Computed values

Within PBE+D3(BJ), NaInI4 [P3m1] is found to have a crystallographic density D_x of 5.157 g/cm^3, a mean NN distance of 3.091 Å, a cell parameter a of 4.328 Å, a c-axis length of 12.81 Å and a mean first-shell distance ⟨R⟩ for the I site of 3.211 Å.
GeSc2TiO6 [#146] (biaxially strained by +2% in the (0001) plane) was studied in HSEsol, where its calculated band gap E_g equals 2.71 eV.
Within PET-OMat-S (machine-learned potential), FeCo2Mn [C2/m] is found to have a mean atomic volume of 11.5 Å^3/atom.
Within SevenNet-0 (machine-learned potential), Y4ZnN4O [#215] is found to have a mean atomic volume of 14.7 Å^3/atom.
SnSi5 [#156] (biaxially strained by +2.4% in the (0001) plane) was studied in DFT-LDA, where its mean atomic volume equals 22.6 Å^3/atom.
MoWSb2 [P-3m1] (on the lattice of CrWSb2) was studied in DFT (PBE), where its magnetization M equals 0.03 μB per atom.
Within HSE06@PBE, Sb2AsPO10 [#5] ([001] axis strained uniaxially by +0.75%) is found to have a calculated lowest direct band-gap energy E_dir of 3.745 eV.
PtSSe [#156] (ordering with P3m1 symmetry, 25% of pairs unlike) was studied in HSE06@PBE (remark: doubtful: the step to a band edge, which was taken from another method's bands, may not hold here), where its calculated band gap E_g equals 0.41 eV.
Within LDA (VWN), a two-dimensional crystal of VSnS4 (ε_biax = +2% in plane) is found to have a near-Fermi-level density of states (DOS, window half-width ≈ 0.2 eV) of 0.466 states/eV per atom, a spin polarisation near the Fermi level of 36.64 % and a largest single-site spin moment (m_max) of 0.551 Bohr magnetons.
Within DFT-LDA, ReWS4 [#164] (remark: doubtful) is found to have a near-Fermi-level density of states (DOS, window half-width ≈ 0.4 eV) of 0.436 states/eV per atom.
InGa2Al3N6 [#8] was studied in GLLB-SC, where its calculated band gap E_g equals 3.43 eV.
Pb2ZrTiO6 [Imm2] was studied in DFT (PBEsol), where its mean atomic volume equals 13.3 Å^3/atom.
Pb2HfTiO6 [P4/mmm] (at 5 GPa) was studied in hybrid DFT (HSE06), where its calculated lowest direct band-gap energy E_dir equals 2.854 eV.
Ba3NiO4F [#140] was studied in PBE+U, where its formation energy from the elements equals -2.65 eV/atom.
Within DFT (PBE), Ga2AsBi [#156] ([1-100] axis strained uniaxially by +1%) is found to have a cell parameter a of 4.329 Å, a c-axis length of 7.102 Å, a crystallographic density D_x of 6.144 g/cm^3, a mean NN distance of 2.583 Å, a shortest Ga–X distance (X in the first shell) of 2.517 Å and a d_max from Ga to its first coordination shell of 2.785 Å.
Ag [Im-3m] was studied in DFT (PBE), where its mean atomic volume equals 18.0 Å^3/atom. In experiments on Ag (Fm-3m), the volume is 17.05 Å³/atom (293 K, diffraction).
Within PET-MAD-S 1.6 (machine-learned potential), GaAl4As5 [#160] (biaxially strained by +1.2% in the (0001) plane) is found to have a mean atomic volume of 23.3 Å^3/atom.
Cu3Ni [#221] was studied in EAM (force field), where its polycrystalline shear modulus in the Voigt-Reuss-Hill approximation equals 61.11 GPa, its modulus of elasticity (Hill average) equals 158.9 GPa, its elastic constant C11 equals 177.2 GPa, its elastic constant C12 equals 110.3 GPa, its elastic constant C44 equals 91.41 GPa and its Poisson's ratio ν_H in the Hill approximation equals 0.300.
AlAs was studied in HSE06@PBE, where its calculated band gap E_g equals 2.10 eV. In experiments on it, the band gap is 2.16 eV.
A sheet of VTe2 was studied in PW91, where its magnetization M equals 0.22 μB per atom.
Within PET-MAD-S 1.6 (machine-learned potential), AuScSn2O6 [#25] (at 2.5 GPa) is found to have a mean atomic volume of 13.1 Å^3/atom.
Within DFT (PBEsol), MnSnO3 [R3c] (+2% biaxial strain in the (0001) plane) is found to have a magnetization M of 0.00 μB per atom.
Within PBE+D4, CdTe [#194] is found to have a calculated band gap E_g of 0.00 eV. In the lab, CdTe (F-43m) shows a band gap of 1.47 eV (300 K).
HfTiN2 [#129] was studied in DFT (PBE), where its bulk modulus K equals 252 GPa.
A sheet of SnPtTe4 was studied in DFT (PBEsol), where its WF equals 4.73 eV.
TiSi2O6 [#21] ([100] axis strained uniaxially by +2%) was studied in DFT (PBE), where its calculated lowest direct band-gap energy E_dir equals 4.317 eV.
Pd2Ni2GeSi3 [#6] was studied in DFT (r2SCAN), where its shortest Ge–X distance (X in the first shell) equals 2.405 Å and its d_max from Ge to its first coordination shell equals 2.749 Å.
Ga3As2Sb [P3m1] was studied in SevenNet-l3i5 (machine-learned potential), where its mean atomic volume equals 25.6 Å^3/atom.
Within DFT (PBE), CaMnS2 [#141] is found to have a calculated lowest direct band-gap energy E_dir of 1.259 eV.
Within optB88-vdW, Li4TaBiNb2O12 [#146] ([0001] axis strained uniaxially by +1.5%) is found to have a calculated lowest direct band-gap energy E_dir of 2.031 eV.
AlIn3P4 [#215] was studied in WC, where its mean atomic volume equals 24.5 Å^3/atom.
GaSe [#194] (biaxially strained by +3% in the (11-20) plane) was studied in PET-OMAD-S (machine-learned potential), where its mean atomic volume equals 21.3 Å^3/atom. Measurements on unstrained GaSe (P-6m2) find a volume of 24.14 Å³/atom (diffraction).